First-principles data

Formula	Space group	Case	experiment	Theory	Remark	Result
TiTaGe2Si2	F222	-	-	r2SCAN	-	density of states within about 0.2 eV of the Fermi level 0.281 states/eV per atom; shear modulus (Hill average) 115.7 GPa; Young's modulus (Hill average) 278.2 GPa; Poisson's ratio (Hill average) 0.203; longitudinal speed of sound in a polycrystal 6.256 km/s; transverse speed of sound in a polycrystal 3.821 km/s
La<sub>3</sub>ScPt<sub>4</sub>	P4/mmm	-	-	HSE06	-	formation energy -1.18 eV/atom
Cu<sub>2</sub>GeSe<sub>3</sub>	Cm	-	Cu2GeSe3 (Cc): formation enthalpy -173.9 kJ/mol, or -0.3004 eV/atom (powder, 298 K, EMF with a solid Cu+ electrolyte)	PBEsol	-	formation energy -0.17 eV/atom
Sc3GeN	Pm-3m	-	-	HSE06	-	lowest optical phonon at the zone centre (negative if imaginary) 138.0 cm⁻¹
ordered Sn<sub>0.5</sub>Ge<sub>0.5</sub>N	R-3m	-	-	PET-OMat-S (machine-learned potential)	-	shear modulus (Hill average) 104.7 GPa; Young's modulus (Hill average) 246.3 GPa; elastic constant C11 223.9 GPa; elastic constant C12 64.04 GPa; elastic constant C13 41.84 GPa; elastic constant C33 433.0 GPa
AlNF	C2/m	cell parameters taken from InNF	-	sX-LDA	doubtful: it relaxed to a cell whose proportions differ from the given one's by over 8%	computed band gap 0.73 eV
Ag<sub>3</sub>Cl<sub>5</sub>	C2/m	+1% [010] uniaxial strain	-	r2SCAN	-	density of states within about 0.2 eV of the Fermi level 0.299 states/eV per atom; energy relative to the unstrained cell 0.039 meV/atom; uniaxial stress, positive in tension 0.256 GPa
NiAlPb	F-43m	-	-	WC	-	bulk modulus 94 GPa
ordered In<sub>0.2</sub>Al<sub>0.8</sub>P<sub>0.8</sub>As<sub>0.2</sub>	I-4	cell parameters taken from GaAl<sub>4</sub>P<sub>4</sub>As	-	PBEsol	-	shear modulus (Hill average) 41.19 GPa; Young's modulus (Hill average) 108.1 GPa; elastic constant C11 141.5 GPa; elastic constant C12 67.43 GPa; elastic constant C13 78.05 GPa
Zr<sub>4</sub>HfCrN<sub>6</sub>	C2/m	-	-	HSE06	-	computed band gap 0.00 eV
Mo2WCo5Ni4	Pmm2	-	-	r2SCAN	-	volume 11.4 Å³/atom
Ga<sub>3</sub>BN<sub>3</sub>P	Cm	pressure: 9 GPa	-	BEEF-vdW	-	density of states within about 0.2 eV of the Fermi level 0.031 states/eV per atom